PBEsol run on Co6Cu (space group R-3m), -1% biaxial strain in the (0001) plane finished: lattice constant a = 2.431 Å, lattice constant c = 42.60 Å, density = 9.533 g/cm³, mean distance to the nearest neighbour = 2.422 Å, shortest distance from Co to its first shell of neighbours = 2.416 Å, longest distance from Co to its first shell of neighbours = 2.530 Å
PBE0@PBE run on CuPt-ordered Ga₂PAs (space group R3m, no. 160), -2% [112̄0] uniaxial strain finished: computed band gap = 2.1 eV [expt.: unstrained Ga2PAs (alloy, F-43m): band gap 2.0 eV (300 K)]
PBE run on zinc-blende CdSe (space group F-43m) finished: Poisson's ratio (Hill average) = 0.349, longitudinal speed of sound in a polycrystal = 3.484 km/s, transverse speed of sound in a polycrystal = 1.677 km/s, elastic Debye temperature = 180.9 K [expt.: CdSe (P63mc): Poisson's ratio 0.37, longitudinal speed of sound 3.57 km/s (single crystal, low temperature, resonant Brillouin scattering), transverse speed of sound 1.622 km/s (polycrystal, 295 K, ultrasonic pulse-echo), Debye temperature 181 K]
PBE run on TiTaSi₄ (space group C2/m, no. 12) finished: density of states within about 0.4 eV of the Fermi level = 0.406 states/eV per atom
PBE run on InGa3AlN5 (space group R3m) finished: mean electron effective mass = 0.13 electron masses
PBE run on Li₂IrOsO₆ (space group R3̄, no. 148), -1% (0001) biaxial strain finished: volume = 10 Å³ per atom
SCAN run on ZnHfO₃ (space group R3c, no. 161) (remark: doubtful) finished: hole mass (harmonic mean over directions) = 2.861 m_e
LDA run on InGaSe₂Te (space group R3m, no. 160) (remark: doubtful: it includes the strain energy of another functional's geometry) finished: formation energy = -0.4 eV per atom